DFT results

Compound & Space group & Method & Remark & Formation energy from the elements [eV/atom] & expt. \\
\hline
BaIrRhC$_2$ & I-4m2, No. 119 & LAK & - & 0.05 & - \\
NaAgO$_2$ & C2/m, No. 12 & RPA@r2SCAN & - & -0.76 & - \\
FeRh4 & I4/m & DFT-r2SCAN & not the ground state & -0.06 & - \\
TiNb2Si6 & C222 & PET-MAD-S 1.6 (machine-learned potential) & - & -0.54 & - \\
CaRhP & P-6m2, No. 187 & DFT-HSE06 & doubtful: it includes the strain energy of another functional's geometry & -1.06 & - \\
Al$_3$NP$_2$ & Imm2, No. 44 & vdW-DF2 & - & -0.96 & - \\
Ti$_2$N & P-31m, No. 162 & rMS-RPBEl & - & -1.19 & Ti2N (P42/mnm): formation enthalpy -397.4 kJ/mol (handbook value quoted as experimental) \\
Cd$_2$Zn$_3$S$_4$Se & I-4m2, No. 119 & r2SCAN+D4 & - & -0.92 & - \\
HgCd$_3$S$_4$ & P-4m2, No. 115 & DFT (LDA) & - & -0.57 & - \\
Ba$_3$SrCl$_8$ & Pm-3m, No. 221 & DFT-r2SCAN & - & -2.91 & - \\
NbNiGe & P-62m, No. 189 & optB86b-vdW & - & -0.44 & - \\
Th2P2Se & P-3m1 & LDA+SOC & - & -1.33 & - \\
Ru4Al3Ge & Im-3m & RPA@r2SCAN & - & -0.59 & - \\
AgAuAl2Se4 & I-4 & SCAN+rVV10 & doubtful: it includes the strain energy of another functional's geometry & -0.60 & - \\
Ag3SbO4 & R3c & DFT (LDA) & doubtful & -0.55 & - \\
Y$_2$Pt$_3$PdGa$_2$ & P3m1, No. 156 & PET-OMAD-S (machine-learned potential) & - & -1.02 & - \\